Simulation summary

With HSE06, we obtain for Li substituting for Mg (4-fold site) in Mg2Ge in P31m (1 in 18) a N(E) within ~0.4 eV of E_F of 0.180 states/eV per atom. Calculations on a neutral H interstitial in Si11C3 in Cm (42-atom cell) with r2SCAN yield a max. displacement of host atoms of 0.778 Å. With r2SCAN, we obtain for the (100) face of Nb2PdSi2 in P4/mbm, No. 127 (15.9 Å film) a N(E) within ~0.2 eV of E_F of 0.690 states/eV per atom. Calculations on the (001) face of Pt5Pd4 in Immm, No. 71 (5.8 Å film) with PBEsol yield an E_vac − E_F of 5.61 eV. Calculations on a sheet of InAlS2Se in Cmc21 (2 layers) with HSE06+D3 yield an avg. NN distance r_NN of 2.331 Å, a distance between the outermost atomic planes of 17.37 Å and an average layer spacing d_avg of 9.981 Å. With PBEsol, we obtain for Ca2ZnNAs in P21/m, No. 11 an electron effective mass of 0.68 m0. Calculations on the (11-20) face of PbSn2S3 in P-3m1, No. 164 (6.1 Å film) with PET-MAD-S 1.6 (machine-learned potential) yield a γ_surf of 0.51 J m-2. With HSE06, we obtain for a (110) film of Rh5Ni (about 8 Å thick ({100} on the underlying cubic axes), with Co for the outermost Ni) a calculated band gap of 0.00 eV. Calculations on Sn2GeSi4C3 in Cm, No. 8 with OFR2 yield a calculated band gap of 0.00 eV. Calculations on a H dopant on an O site in CaSc2O4 in I41/amd, No. 141 (1 in 16) with r2SCAN yield a unit-cell edge length a of 6.445 Å, a unit-cell edge length c of 9.102 Å, a mean dopant–neighbour distance over the 4 closest atoms of 2.247 Å and a volumetric strain based on volume per atom of 0.402 %. Calculations on the (100) face of CaAu4Cd2 in I4/mmm, No. 139 (7.1 Å film) with HSE06 (remark: doubtful) yield an E_vac − E_F of 4.25 eV. With r2SCAN, we obtain for ordered GaP0.75As0.25 in I-42m, No. 121 a unit-cell edge length a of 5.504 Å and a unit-cell edge length c of 11.01 Å. Calculations on Sr2IrCuO6 in I4/m, No. 87 with SevenNet-0 (machine-learned potential) (remark: not the ground state; doubtful: it relaxed to a cell whose proportions differ from the given one's by over 8%) yield a lowest Γ-point phonon frequency excluding acoustic modes (imaginary reported as negative) of 109.8 cm^-1. In experiments on undoped LuVO4 (I41/amd), the band gap is 3.8 eV (single crystal). With TASK, we obtain for Y substituting for Lu in zircon-type LuVO4 in I41/amd (1 in 6) a calculated widest gap in the density of states around E_F of 3.809 eV and a calculated HOMO-LUMO energy gap ΔE_HL of 3.809 eV. Calculations on an As dopant on a Nb site in β-Nb2C in P-31m, No. 162 (1 in 18) with PBEsol yield a substitution energy of 3.32 eV. With LDA, we obtain for the (110) face of Ba2AuP in Fm-3m, No. 225 (13.8 Å film) an electron affinity (EA) of 2.93 eV. Calculations on a neutral O vacancy (6-fold site) in Na2ScCrO4 in P2/m (32-atom cell) with AK13 yield a calculated widest gap in the density of states around E_F of 2.113 eV and a calculated HOMO-LUMO energy gap ΔE_HL of 2.113 eV. With r2SCAN, we obtain for the (001) face of Na5GaGe2 in P21/m, No. 11 (8.1 Å film) a VBM depth below vacuum of 2.64 eV. Calculations on the (010) surface of Cd2Zn3S5 in Cm (3.9 Å film) with SevenNet-l3i5 (machine-learned potential) yield a γ_surf of 0.30 J m-2. Calculations on the (100) face of Ir3Co in I4/mmm, No. 139 (7.5 Å film) with mBEEF (remark: doubtful: it includes the strain energy of another functional's geometry) yield a γ_surf of 3.00 J m-2. With HISS+SOC, we obtain for the (11-20) surface of BaTiF6 in R-3m (7.4 Å film) a calculated band gap of 8.15 eV. Calculations on a Ge dopant on an As site (site 1 of 2) in RuAsSe in P21, No. 4 (1 in 12) with HSE06 (remark: doubtful: it includes the strain energy of another functional's geometry) yield a substitution energy of 1.25 eV. With LDA, we obtain for the (010) surface of Y3CoTe in P21/m (9.7 Å film) (remark: doubtful: it includes the strain energy of another functional's geometry) a γ_surf of 1.26 J m-2. With r2SCAN, we obtain for SrAg4In8 in C2/m, No. 12 a N(E) within ~0.4 eV of E_F of 0.311 states/eV per atom. With PBEsol, we obtain for a neutral Ag-on-Ni antisite (next to 6 Te) in Ni2AgTe3 in P-3m1 (36-atom cell, from the pure elements) a defect formation enthalpy ΔH_f of 0.46 eV. With PBEsol, we obtain for a neutral missing Sr atom in SrGeN2 in P21/c, No. 14 (32-atom cell, from the pure elements) a defect formation enthalpy ΔH_f of 6.11 eV. With HSE06, we obtain for the (110) face of Ni2GaSi in P4/mmm, No. 123 (7.9 Å film) (remark: doubtful: it includes the strain energy of another functional's geometry) a γ_surf of 1.18 J m-2. Calculations on Ba2Ca3Ag2 in C2/m, No. 12 with r²SCAN+SOC yield a volume of 38.8 Å3/atom. With r2SCAN, we obtain for a (100) surface slab of Y2Mo2Ge2C (about 9 Å thick (on the ordered crystal's own axes), with W for the outermost Mo) an E_vac − E_F of 3.60 eV. Calculations on a neutral missing Pd atom (site 4 of 5) in MgPd14In in P4/mmm, No. 123 (32-atom cell, from the pure elements) with SevenNet-0 (machine-learned potential) yield a defect formation enthalpy ΔH_f of 0.88 eV. With SOGGA, we obtain for a neutral interstitial H atom in Ag6ZnGa in P4/mmm, No. 123 (32-atom cell) a N(E) within ~0.4 eV of E_F of 0.277 states/eV per atom. As measured, TeO3 (R-3c) has a volume of 11.35 Å³/atom (diffraction). With r²SCAN+D4, we obtain for beta-TeO3 a volume of 11.4 Å3/atom.